With mBEEF, we obtain for AmOCl (americium(III) oxychloride) [P4/nmm, #129] (uniaxial strain ∥ [110]: +2.25%) a net magnetic moment μ of 2.00 μB per atom. With WC, we obtain for rock-salt InP [Fm-3m] (+0.8% uniaxial strain along [110]) a DOS within ~0.2 eV of E<sub>F</sub> of 0.550 states/eV per atom and a mean magnitude of the group velocity on the Fermi surface of 7.329 10⁵ m/s. Calculations on InNi2Al [P4/mmm] with r²SCAN (remark: doubtful) yield a lattice constant c of 6.265 Å. With PBEsol+D3(BJ), we obtain for C<sub>30</sub>H<sub>12</sub>O<sub>4</sub> [P-1, #2] a calculated band gap of 1.43 eV. As measured, C30H12O4 (P-1) has an optical gap of 2.2 eV (film, UV-vis absorption onset). With HSE06, we obtain for Ca<sub>2</sub>MnBiO<sub>6</sub> [C2/m, #12] (uniaxial strain ∥ [010]: -0.8%) a maximum site-projected spin moment of 3.162 Bohr magnetons. Calculations on Rb2AgLaCl6 [Fm-3m] (+1.5% biaxial strain in the (110) plane) with r²SCAN yield an atomic volume of 32.7 Å³/atom. Calculations on VTe (vanadium monotelluride) [Cmcm, #63] with MACE-MPA-0+D3(BJ) (machine-learned potential) yield an atomic volume of 20.3 Å³/atom. As measured, VTe (P63/mmc) has a volume of 20.61 Å³/atom (diffraction). Calculations on CaTiAs<sub>2</sub>O<sub>8</sub> [P-3, #147] with DD-RSH-CAM yield a calculated band gap of 5.39 eV. Calculations on HfTeF<sub>2</sub> [Pmmn, #59] with r²SCAN yield a median optical excitation energy of 4.274 eV. Calculations on CdB2O4 [I4/m] with PBEsol (remark: without LO-TO splitting) yield a maximum zone-center phonon frequency (no LO-TO splitting) of 1198 cm^-1. With r²SCAN, we obtain for HfAlGe [Cmcm, #63] (-0.75% (001) biaxial strain) a DOS within ~0.2 eV of E<sub>F</sub> of 0.412 states/eV per atom, a strain energy per atom of 1.090 meV per atom and a direction-averaged in-plane stress σ<sub>ip</sub> (positive for tension) of -1.181 GPa. With HSE06, we obtain for Cu2CdGeS2Te2 [Fmm2] (-0.75% uniaxial strain along [001]) a calculated band gap of 0.87 eV.